First-principles data

formula, space group, method, remark, volume per atom [Å³/atom], experimental value
Sr2NbO4, I4/mmm, MACE-MPA-0 (machine-learned potential), -, 15.0, -
FeSO4, "Pmn21, no. 31", PBEsol, not the ground state, 11.0, "FeSO4 (Pnma): volume = 11.81 Å³/atom (293 K, diffraction)"
sodium bismuth oxide (Na3BiO4), "I4/mmm, no. 139", MACE-MPA-0+D3(BJ) (machine-learned potential), -, 13.1, Na3BiO4 (P2/c): volume = 13.08 Å³/atom (diffraction)
Hf-Ni-Cu-Ga compound Hf2NiCu3Ga2, "P3m1, no. 156", PBEsol, -, 14.5, -